First-principles data

1. IrCoNi2Al4 (I4mm): GGA-PBEsol atomic volume 12.1 Å³/atom
2. Ga2SSe (R3m), +1% biaxial strain in the (0001) plane: r²SCAN+D4 atomic volume 23.4 Å³/atom
3. AlGa7S8 (P3m1): r²SCAN+D3(BJ) atomic volume 21.5 Å³/atom
4. O8SnTi3 (P2), -0.75% uniaxial strain along [100]: GGA-PBEsol atomic volume 10.6 Å³/atom
5. Cs2NaSmCl6 (Fm-3m), at 4 GPa: GGA-PBEsol atomic volume 27.1 Å³/atom
6. carbon dioxide (Pbcn): HSE06+D3 atomic volume 15.5 Å³/atom; vs lab value: CO2 (Pa-3): volume 14.82 Å³/atom (150 K, diffraction)
7. Br4Cl2CsLiTe (C2), at 2 GPa: HSE atomic volume 32.9 Å³/atom
8. GeMg2O6Si (P1), -0.75% uniaxial strain along [001]: GGA-PBEsol (remark: doubtful: it relaxed to a cell whose proportions differ from the given one's by over 8%) atomic volume 10.8 Å³/atom
9. cesium lead triiodide (Cmcm): AM05 atomic volume 44.9 Å³/atom; vs lab value: CsPbI3 (Pnma): volume 47.46 Å³/atom (295 K, diffraction)
10. AgTe2Zn (I-42d): PET-OMat-S (machine-learned potential) atomic volume 30.6 Å³/atom
11. Na2PdS2 (Cmc21): PET-OMat-S (machine-learned potential) atomic volume 20.5 Å³/atom
12. FeLiLu2O6 (R-3), spins parallel: GGA-PBEsol atomic volume 10.1 Å³/atom
13. Al7N2P5 (I-4m2): LAK atomic volume 17.2 Å³/atom
14. Al2Ga2Yb (I4/mmm): r²SCAN atomic volume 19.1 Å³/atom
15. HfMgN2 (P3m1), -0.5% biaxial strain in the (11-20) plane: HSE atomic volume 12.3 Å³/atom
16. AgAuCu4 (C2/m): r²SCAN atomic volume 13.5 Å³/atom